Computed values

PBE gives NaCl an average volume per atom of 23.1 Å³/atom. Experimentally, it has a volume of 22.43 Å³/atom (298 K, diffraction). PET-OMat-S (machine-learned potential) gives Mn3CoB4 [Pm, #6] a ΔE_f of -0.46 eV atom⁻¹. PBEsol gives Zr2C [R-3m, #166] a ρ_calc of 6.412 g/cc, a mean nearest-neighbour distance of 2.280 Å, a lattice parameter a of 3.303 Å, a lattice constant c of 15.99 Å and a mean bond length between the Zr site and its 3 nearest neighbours of 2.280 Å. PBE predicts that La3ScO6 [R-3, #148] has a lattice parameter a of 10.03 Å, a lattice constant c of 11.50 Å, a ρ_calc of 5.542 g/cc and a mean nearest-neighbour distance of 2.236 Å.